First-principles data

Compound  Space group  Case  Functional  Remark  Result  expt.
TiHfTe₄  C2/m  -  r2SCAN+D3(BJ)  -  ΔHf -0.90 eV/atom  -
indium monobromide (InBr)  Fm3̄m  -  PET-OMat-S (machine-learned potential)  -  ΔHf -0.78 eV/atom  InBr (orthorhombic, Cmcm): formation enthalpy = -176 kJ/mol
La2CoNiCu2Si4  P4mm  1 + 1 superlattice  PET-OMat-S (machine-learned potential)  -  bulk modulus K 112 GPa  -
CuPdAu2Ni2Sn4  P3m1  1 + 1 superlattice  DFT (PBEsol)  -  atomic volume 17.7 Å³ per atom  -
Rb2Al2BiAsH2  Pc  2 + 2 superlattice  TASK  doubtful  hole eff. mass (directional harmonic avg.) 0.309 m_e  -
NaLaNiCuAs2  P-6m2  2 + 2 superlattice  r2SCAN meta-GGA  -  mean density of states in a window of roughly ±0.4 eV centred on EF 0.500 states/eV per atom; G_VRH 35.44 GPa; Hill-averaged Young's modulus 87.70 GPa; C11 154.9 GPa; C12 64.28 GPa; C13 23.94 GPa  -
sodium tantalum oxide (NaTaO₃)  R3c  -  DFT (PBEsol)  -  atomic volume 11.9 Å³ per atom  NaTaO3 (Pnma): volume = 11.74 Å³/atom (diffraction)
GaRbS₂  Ama2  -  r2SCAN meta-GGA  -  ΔHf -1.19 eV/atom  -
Rh₂MnLa₂  Immm  -  PET-OMat-S (machine-learned potential)  -  G_VRH 18.48 GPa; Hill-averaged Young's modulus 51.04 GPa; ω_max(Γ) of the simulation cell 201.3 cm⁻¹; νH 0.381; longitudinal acoustic velocity (polycrystalline average) 3.450 km s⁻¹; polycrystalline transverse sound velocity 1.514 km s⁻¹  -
LaRbS₂  R3̄m  -  PBEsol+SOC  -  hole eff. mass (directional harmonic avg.) 0.786 m_e  -
RhNiW  Amm2  1/1 superlattice  DFT (PBEsol)  -  atomic volume 13.2 Å³ per atom  -
PdAu  R-3m  4 + 4 superlattice  DFT-LDA  -  mean density of states in a window of roughly ±0.4 eV centred on EF 0.865 states/eV per atom  -
Al₂Ti₃Hf₃  Pmm2  1/1 superlattice  rMS-RPBEl  -  mean density of states in a window of roughly ±0.4 eV centred on EF 0.920 states/eV per atom  -
Cu₄Ge₂Se₃S₃  Pmm2  2/2 superlattice  DFT (PBEsol)  -  atomic volume 19.5 Å³ per atom  -
SnCu₃  I4/mmm  -  HSE06 hybrid DFT  -  mean density of states in a window of roughly ±0.4 eV centred on EF 0.201 states/eV per atom  -
Cu₂BeSiS₄  Amm2  -  r2SCAN meta-GGA  -  ρ_calc 3.648 g/cm3; mean distance to the closest neighbouring atom 2.146 Å; cell length a 3.538 Å; b lattice parameter 7.118 Å; unit-cell edge length c 10.57 Å; mean S–neighbor distance (4 nearest neighbors) 2.217 Å  -
Al2SbAs  Cmmm  1 + 1 superlattice  HSE06 hybrid DFT  -  ρ_calc 3.815 g/cm3; mean distance to the closest neighbouring atom 2.516 Å; cell length a 9.970 Å; b lattice parameter 10.43 Å; unit-cell edge length c 4.198 Å; mean As–neighbor distance (4 nearest neighbors) 2.479 Å  -
MoNbAs₂  Pc  2/2 superlattice  r2SCAN meta-GGA  -  mean Nb–neighbor distance (6 nearest neighbors) 2.594 Å; mean Mo–neighbor distance (6 nearest neighbors) 2.588 Å  -
Al₂HgAgO₄  P6̄m2  -  WC  -  mean density of states in a window of roughly ±0.4 eV centred on EF 0.314 states/eV per atom  -
AlPtCoTa  Pmma  -  WC  doubtful: it includes the strain energy of another functional's geometry  ΔHf -0.45 eV/atom  -
AgInS2  R-3m  -  r2SCAN meta-GGA  -  C44 9.14 GPa; νH 0.378; longitudinal acoustic velocity (polycrystalline average) 4.161 km s⁻¹; polycrystalline transverse sound velocity 1.840 km s⁻¹; ΘD (elastic) 228.0 K  AgInS2 (chalcopyrite, I-42d): Debye temperature = 201 K
Cu₂LuGdSi₂  P3̄m1  1/1 superlattice  DFT (PBEsol)  -  ΔHf -0.69 eV/atom  -
K4Sn2Ge2As2SbP  Cm  1 + 1 superlattice  SevenNet-l3i5 (machine-learned potential)  -  G_VRH 10.04 GPa; Hill-averaged Young's modulus 25.88 GPa; ω_max(Γ) of the simulation cell 248.6 cm⁻¹; νH 0.289; longitudinal acoustic velocity (polycrystalline average) 3.020 km s⁻¹; polycrystalline transverse sound velocity 1.646 km s⁻¹  -
SnGeSi2C2  I-4m2  1 + 1 superlattice  PET-OMat-S (machine-learned potential)  -  ΔHf 0.41 eV/atom  -
Mn2FeGe  F-43m  -  optB86b-vdW  doubtful  mean density of states in a window of roughly ±0.4 eV centred on EF 0.654 states/eV per atom; maximum spin magnetic moment on a single atom 2.377 μ_B  -
Mo3WS4Se4  Pm  -  HSE06+D3  -  cell length a 5.528 Å; b lattice parameter 3.200 Å; unit-cell edge length c 12.87 Å; ρ_calc 6.681 g/cm3; mean distance to the closest neighbouring atom 2.421 Å; β (conventional cell) 90.06 °  -
Ni₃NbTa  P4mm  1/1 superlattice  MACE-MPA-0 (machine-learned potential)  -  bulk modulus K 172 GPa  -
Ti₃Te  Cmcm  -  PET-OMAD-S (machine-learned potential)  -  atomic volume 18.0 Å³ per atom  -
GaScGeTe  P2₁/m  2/2 superlattice  GAM  doubtful: it includes the strain energy of another functional's geometry  ΔHf -0.14 eV/atom  -
CuFeNiCo  Pmm2  1/1 superlattice  LDA (VWN)  -  mean density of states in a window of roughly ±0.4 eV centred on EF 0.957 states/eV per atom; spin polarisation near the Fermi level -42.23 %; maximum spin magnetic moment on a single atom 2.454 μ_B  -
Ge₂SeTe  -  two-dimensional crystal, parallel bilayer, Se over a deeper Ge site of the adjacent layer  LDA (VWN)  -  calculated band gap 0.00 eV  -
HfCrC₂  I4₁/amd  -  HSEsol  -  total magnetic moment per atom 0.48 Bohr magnetons per atom  -